When Be3 Mn1 Te4 [#121] is calculated with r²SCAN+rVV10, the volume is 24.5 Å³/atom. When Cu4 Rb1 Se3 [#123] is calculated with r2SCAN, the volume is 20.1 Å³/atom. When Cs2 O5 Sb2 [#129] is calculated with r2SCAN, the volume is 23.3 Å³/atom. We ran r2SCAN on Al1 B2 V2 [#65] (no spin) and found that its volume is 10.2 Å³/atom. When K1 Li1 Te1 (P4/nmm) is measured, the volume is 30.12 Å³/atom (diffraction). We ran r2SCAN on K1 Li1 Te1 [#194] and found that its volume is 31.2 Å³/atom. When ordered Na0.25Li0.75Cl [#221] is calculated with r²SCAN0, the volume is 18.1 Å³/atom. We ran PBE on Dy3 Ir3 Sb2 [#63] and found that its volume is 21.6 Å³/atom. We ran r2SCAN on O5 Sc2 Tc1 [#12] and found that its volume is 11.5 Å³/atom. We ran r²SCAN+U on double perovskite Ca2CrSbO6 and found that its volume is 11.5 Å³/atom. We ran PBE on C1 I3 Na3 O2 [#12] and found that its volume is 30.6 Å³/atom. When ScSb (Fm-3m) is measured, the volume is 25.14 Å³/atom (diffraction). We ran PBE on ScSb [P63/mmc] (no spin) and found that its volume is 26.1 Å³/atom. We ran r2SCAN on Cu1 Ge4 Ir1 [#140] and found that its volume is 19.0 Å³/atom. When P2 Se6 Sn1 Sr1 [#7] is calculated with r²SCAN+rVV10, the volume is 26.3 Å³/atom. We ran r2SCAN on VCoB4 [P6/mmm] and found that its volume is 7.5 Å³/atom. When F1 Ga1 Mn2 Na2 O4 [#166] is calculated with r²SCAN+U, the volume is 11.6 Å³/atom. We ran r2SCAN on Hf6 Lu1 Sc2 [#8] and found that its volume is 23.2 Å³/atom. When Bi1 Cl6 K2 [#14] is calculated with r2SCAN, the volume is 30.7 Å³/atom. We ran r²SCAN+rVV10 on calcium hexafluorozirconate (CaZrF6) [#31] and found that its volume is 11.7 Å³/atom. We ran r2SCAN on BaSr2Ca4Hg [P4/mmm] and found that its volume is 44.2 Å³/atom. When La4C2I5 [C2/m] is calculated with r²SCAN+rVV10, the volume is 32.5 Å³/atom. We ran r2SCAN on Lu1 O4 Rb2 Y1 [#51] and found that its volume is 16.6 Å³/atom. We ran r²SCAN+rVV10 on Bi2 Cl1 Nb1 O5 [#99] and found that its volume is 16.9 Å³/atom. We ran PBE on cubic perovskite lithium barium fluoride and found that its volume is 13.1 Å³/atom. Measurements on B2 Gd1 Ir2 (Fddd) find a volume of 14.56 Å³/atom (diffraction). We ran r2SCAN on B2 Gd1 Ir2 [#70] and found that its volume is 14.7 Å³/atom. When Y2MgS4 [Cmc21] is calculated with HSE06, the volume is 21.5 Å³/atom. When O7 Sc2 Zr2 [#35] is calculated with r2SCAN, the volume is 12.2 Å³/atom. We ran r²SCAN+rVV10 on Na2 Sb1 Te4 Tl1 [#121] and found that its volume is 32.6 Å³/atom. When Ag1 Au1 Mg1 [#156] is calculated with r2SCAN, the volume is 17.5 Å³/atom. We ran HSEsol on cadmium germanium nitride (CdGeN2) [#122] and found that its volume is 12.7 Å³/atom. We ran PBE on La2CuSbS5 [Ima2] and found that its volume is 21.7 Å³/atom. We ran r2SCAN on Al7 Pt4 Y3 [#71] and found that its volume is 18.4 Å³/atom. Measurements on Si (Fd-3m) find a volume of 20.02 Å³/atom (298 K, diffraction). We ran r2SCAN on silicon (Si) [#178] and found that its volume is 21.9 Å³/atom.